Simulation summary

Sn2GeSiS8 (Cmm2) by SCAN → computed energy gap 0.00 eV
YZnNa$_3$Se$_4$ (P$\bar{4}$3m, no. 215) by DFT-LDA → computed energy gap 1.21 eV
ordered GeS$_{0.25}$Se$_{0.75}$ (Pm, no. 6), under uniaxial strain of +1% in the [010] direction by HSE06@PBE (remark: doubtful: the step to a band edge, which was taken from another method's bands, may not hold here) → computed energy gap 1.31 eV [measured: GeS0.25Se0.75 (alloy, Pnma): band gap = 1.27 eV (nanostructure, diffuse reflectance)]
BeGeSb$_2$ (P3m1, no. 156) by DFT (PBEsol) → computed energy gap 0.00 eV
Sc$_4$YN$_5$ (C2/m, no. 12), biaxially strained by +2% in the (001) plane by PBE0 → computed energy gap 1.59 eV
diopside (CaMgSi2O6) (C2/c), +1.5% uniaxial strain along [010], other dimensions held by PBE+D3(BJ) → computed energy gap 4.82 eV
arsenic pentafluoride (I4/m, no. 87) by GW (G₀W₀@PBE) → computed energy gap 7.72 eV
In$_2$CaC$_2$ (P2/m, no. 10) by DFT (PBEsol) → computed energy gap 0.00 eV